Simulation summary

DD-RSH-CAM predicts that ZrTi3O8 in Pm (-2.4% uniaxial strain along [010]) has a calculated smallest direct gap of 5.419 eV.
DFT-HSE06 gives SrAsH in #160 (under biaxial strain of -1.5% in the (0001) plane) a calculated smallest direct gap of 2.339 eV, a harmonic mean of the directional hole effective masses of 0.271 m_0, a median energy of optical excitations of 5.317 eV, an energy difference ΔE with respect to the unstrained lattice of 2.539 meV per atom and an avg. in-plane stress (+ = tension) of -1.176 GPa.
PBE0 gives rock-salt YN (+1% uniaxial strain parallel to [001]) a calculated smallest direct gap of 2.214 eV. When unstrained YN (Fm-3m) is measured, the smallest direct gap is 1.45 eV (powder, optical absorption edge).
DFT-PBEsol predicts that CaIn₂SiO₆ in #9 has a calculated smallest direct gap of 2.205 eV.